| crystal | space group | method | remark | result | experiment |
|---|---|---|---|---|---|
| RbAuF6 | R-3, #148 | SevenNet-0+D3(BJ) (machine-learned potential) | - | c44 4.52 GPa; Poisson's ratio from the Hill-averaged bulk and shear moduli 0.325; isotropic aggregate VP 2.339 km/s; polycrystalline transverse sound velocity 1.190 km/s; elastic-constant Debye temperature TD 155.4 K | - |
| YNiSb | P63/mmc, #194 | PET-OMat-S (machine-learned potential) | - | c44 46.49 GPa; Poisson's ratio from the Hill-averaged bulk and shear moduli 0.317; isotropic aggregate VP 4.409 km/s; polycrystalline transverse sound velocity 2.284 km/s; elastic-constant Debye temperature TD 275.4 K | - |
| Ca2CoPtN | P4/mmm | PET-OMat-S (machine-learned potential) | - | c44 32.97 GPa; Poisson's ratio from the Hill-averaged bulk and shear moduli 0.287; isotropic aggregate VP 4.734 km/s; polycrystalline transverse sound velocity 2.587 km/s; elastic-constant Debye temperature TD 330.4 K | - |
| Zr3CoNi2Zn3 | P-62m, #189 | PET-OMat-S (machine-learned potential) | - | c44 64.95 GPa; Poisson's ratio from the Hill-averaged bulk and shear moduli 0.351; isotropic aggregate VP 4.906 km/s; polycrystalline transverse sound velocity 2.348 km/s; elastic-constant Debye temperature TD 314.4 K | - |
| LaAgZn2 | F-43m, #216 | HSE06 hybrid DFT | - | c44 3.87 GPa; Poisson's ratio from the Hill-averaged bulk and shear moduli 0.441; isotropic aggregate VP 3.147 km/s; polycrystalline transverse sound velocity 1.019 km/s; elastic-constant Debye temperature TD 124.0 K | - |
| Pt2Ag2Zn | I4/mmm, #139 | PET-OMat-S (machine-learned potential) | - | c44 59.18 GPa; Poisson's ratio from the Hill-averaged bulk and shear moduli 0.350; isotropic aggregate VP 3.804 km/s; polycrystalline transverse sound velocity 1.828 km/s; elastic-constant Debye temperature TD 242.9 K | - |
| BaCuGa2 | R-3m | PET-OMat-S (machine-learned potential) | - | c44 22.61 GPa; Poisson's ratio from the Hill-averaged bulk and shear moduli 0.273; isotropic aggregate VP 3.544 km/s; polycrystalline transverse sound velocity 1.979 km/s; elastic-constant Debye temperature TD 226.5 K | - |
| TiMoNiAl | F-43m | optB88-vdW | - | c44 54.65 GPa; Poisson's ratio from the Hill-averaged bulk and shear moduli 0.354; isotropic aggregate VP 5.885 km/s; polycrystalline transverse sound velocity 2.800 km/s; elastic-constant Debye temperature TD 387.5 K | - |
| Sc6TeSe12 | R-3, #148 | SevenNet-0 (machine-learned potential) | - | c44 17.66 GPa; Poisson's ratio from the Hill-averaged bulk and shear moduli 0.381; isotropic aggregate VP 3.980 km/s; polycrystalline transverse sound velocity 1.745 km/s; elastic-constant Debye temperature TD 201.0 K | - |
| CaScGa | P4/nmm, #129 | PET-MAD-S 1.6 (machine-learned potential) | - | c44 47.69 GPa; Poisson's ratio from the Hill-averaged bulk and shear moduli 0.204; isotropic aggregate VP 5.799 km/s; polycrystalline transverse sound velocity 3.538 km/s; elastic-constant Debye temperature TD 392.1 K | - |
| ordered ZrS1.75Te0.25 | R3m, #160 | DFT (PBEsol) | - | c44 26.33 GPa; Poisson's ratio from the Hill-averaged bulk and shear moduli 0.238; isotropic aggregate VP 4.184 km/s; polycrystalline transverse sound velocity 2.454 km/s; elastic-constant Debye temperature TD 282.5 K | - |
| ScTiCuGa | P4mm, #99 | MACE-MPA-0 (machine-learned potential) | doubtful: it relaxed to a cell whose proportions differ from the given one's by over 8% | c44 63.68 GPa; Poisson's ratio from the Hill-averaged bulk and shear moduli 0.317; isotropic aggregate VP 4.950 km/s; polycrystalline transverse sound velocity 2.562 km/s; elastic-constant Debye temperature TD 335.4 K | - |
| ordered Ge0.5Si0.5S2 | I-4, #82 | PET-OMat-S (machine-learned potential) | - | c44 23.37 GPa; Poisson's ratio from the Hill-averaged bulk and shear moduli 0.205; isotropic aggregate VP 4.048 km/s; polycrystalline transverse sound velocity 2.466 km/s; elastic-constant Debye temperature TD 279.5 K | - |
| PdSn2 | Fm-3m, #225 | r2SCAN meta-GGA | - | c44 21.84 GPa; Poisson's ratio from the Hill-averaged bulk and shear moduli 0.384; isotropic aggregate VP 3.804 km/s; polycrystalline transverse sound velocity 1.653 km/s; elastic-constant Debye temperature TD 196.2 K | PdSn2 (tetragonal, I41/acd): Debye temperature = 172.2 K (calorimetric, low-temperature heat capacity) |
| In4NAs2Bi | P3m1, #156 | PET-MAD-S 1.6 (machine-learned potential) | - | c44 17.76 GPa; Poisson's ratio from the Hill-averaged bulk and shear moduli 0.351; isotropic aggregate VP 3.539 km/s; polycrystalline transverse sound velocity 1.697 km/s; elastic-constant Debye temperature TD 189.6 K | - |
| CdAt2 | I-42d | PET-MAD-S 1.6 (machine-learned potential) | - | c44 6.60 GPa; max. Γ phonon freq. (computed cell) 130.8 1/cm; Poisson's ratio from the Hill-averaged bulk and shear moduli 0.348; isotropic aggregate VP 1.652 km/s; polycrystalline transverse sound velocity 0.797 km/s; elastic-constant Debye temperature TD 75.70 K | - |